First-principles data

Within r2SCAN, MgAg4Cd3 (Im-3m) is found to have an energy of formation of -0.10 eV/atom.
Within PBEsol, Mg$_3$Pd$_6$Sn (P4/mmm) is found to have a shear modulus of 53 GPa and a Young's modulus of 139 GPa.
Within HSE06, SrMgBiH (P4/nmm) is found to have a volume of 24.1 Å³/atom.
La$_2$InO (P4/nmm) was studied in r2SCAN, where its density equals 6.26 g/cm³, its energy above competing phases equals 103 meV/atom, its cohesive energy equals 5.07 eV/atom and its states at Fermi level equals 1.02 per eV per atom.
Within r2SCAN, L12-ordered CoNi$_3$ is found to have an energy of formation of 0.02 eV/atom.
ordered CuMgHg$_{1.5}$Cd$_{0.5}$GaTe$_5$ (C2) was studied in HSE06, where its calculated band gap equals 1.16 eV.
B2 LuIr was studied in r2SCAN, where its volume equals 18.6 Å³/atom. In experiments on it, the volume is 18.46 Å³/atom (diffraction).
Within r²SCAN+U, MgNiPd2O6 (Cmmm) is found to have a net moment of 0.00 μB/atom.
Within r²SCAN+U, cubic rubidium nickel fluoride is found to have a shear modulus of 47 GPa and a Young's modulus of 120 GPa.
Within HSE06, KAgThS$_3$ (Cmcm) is found to have a calculated least direct gap of 3.40 eV.
ordered AgInTe$_{1.5}$Se$_{0.5}$ (C2) was studied in strained cells' levels (r²SCAN, without spin-orbit coupling), where its electrons' deformation potential equals 4.9 eV.
Within r2SCAN, ZnTiN$_2$ (zinc titanium nitride) (P$\bar{4}$m2) is found to have a volume of 11.9 Å³/atom.
Within r²SCAN+U, ζ-vanadium(V) oxide (temperature: 300) is found to have a lattice thermal conductivity in its best direction at 300 K by the Boltzmann equation in r2SCAN+U of 8.38 W/(m K), a share of the heat-carrying phonons' scattering that is by four-phonon collisions at 300 K by the Boltzmann equation in r2SCAN+U of 13.7 %, a free path beyond which half of the heat is carried at 300 K by the Boltzmann equation in r2SCAN+U of 28.1 nm, a lattice thermal conductivity along a at 300 K by the Boltzmann equation in r2SCAN+U of 2.99 W/(m K) and a lattice thermal conductivity along b at 300 K by the Boltzmann equation in r2SCAN+U of 8.38 W/(m K). Experiment gives V2O5 (Pmmn) a thermal conductivity of 4.4 W/(m K) (298 K).
Within HSE06, TlBa$_2$NbO$_6$ (R$\bar{3}$) (carriers: electrons) is found to have an electron mass in HSE06, in the lightest direction of 0.36 mₑ, an electron mass in HSE06, in the heaviest direction of 0.36 mₑ, an assured density-of-states mass of the electrons in HSE06 of 0.74 mₑ, a complexity factor of the electrons in HSE06 of 2.9, an assured complexity factor of the electrons in HSE06 of 2.9 and a least vertical distance from the electrons' band to the next, near its edge, in HSE06 of 1.4 eV.
Within r2SCAN, Ca$_4$Pd$_3$Ag (Im$\bar{3}$m) (spin-orbit: if heavy) is found to have a resistivity at 300 K of a square wire 8 nm wide in r2SCAN, with any correction for spin-orbit coupling of 24.9 μΩ cm.
Within r2SCAN, the (211) face of CaMnB$_4$ (Pbam) is found to have a work function of 3.78 eV.
Within r2SCAN, Sc3AlN (Pm-3m) is found to have a shear modulus of 94 GPa and a Young's modulus of 222 GPa. Experiment gives it a Young's modulus of 249 GPa (cubic).
Li$_3$CrF$_6$ (R3) was studied in r²SCAN+U, Reuss's bound at 300 K, where its Reuss bulk modulus at 300 K by r2SCAN+U equals 56.3 GPa.
scheelite-type NaSmW$_2$O$_8$ (I$\bar{4}$) was studied in HSE06 (remark: 4f levels left out), where its calculated band gap equals 5.51 eV.
orthorhombic SrSnO3 (Pnma) was studied in HSE06, where its energy of formation equals -2.27 eV/atom.
Within r2SCAN, the (213) face of La$_2$BiO$_2$ (Ibam) is found to have a surface energy of 0.70 J/m2.
MoAlGe (P3$_2$12) was studied in r2SCAN, where its density equals 7.26 g/cm³, its energy above competing phases equals -12 meV/atom, its cohesive energy equals 4.63 eV/atom and its states at Fermi level equals 0.65 per eV per atom.
Within HSE06, K$_4$Hf$_2$(O$_2$)F$_{10}$ (C2/m) is found to have a calculated least direct gap of 6.21 eV.
Within Boltzmann equation in r²SCAN, Be$_3$SiAs$_2$Se$_2$ (P$\bar{4}$m2) is found to have a share of the lattice thermal conductivity that is tunnelling between modes at 300 K by the Boltzmann equation in r2SCAN of 1.10 %, a ratio of the best direction's lattice thermal conductivity to the worst's at 300 K by the Boltzmann equation in r2SCAN of 1.90, a lattice thermal conductivity in its worst direction at 300 K by the Boltzmann equation in r2SCAN of 47.55 W/(m K), a mean width of the phonons, as a share of their frequency, at 300 K by the Boltzmann equation in r2SCAN of 0.24 %, a mean lattice thermal conductivity at 300 K by the Boltzmann equation in r2SCAN of 75.97 W/(m K) and a mean lattice thermal conductivity in r2SCAN at 300 K in grains of 20 nm of 9.93 W/(m K).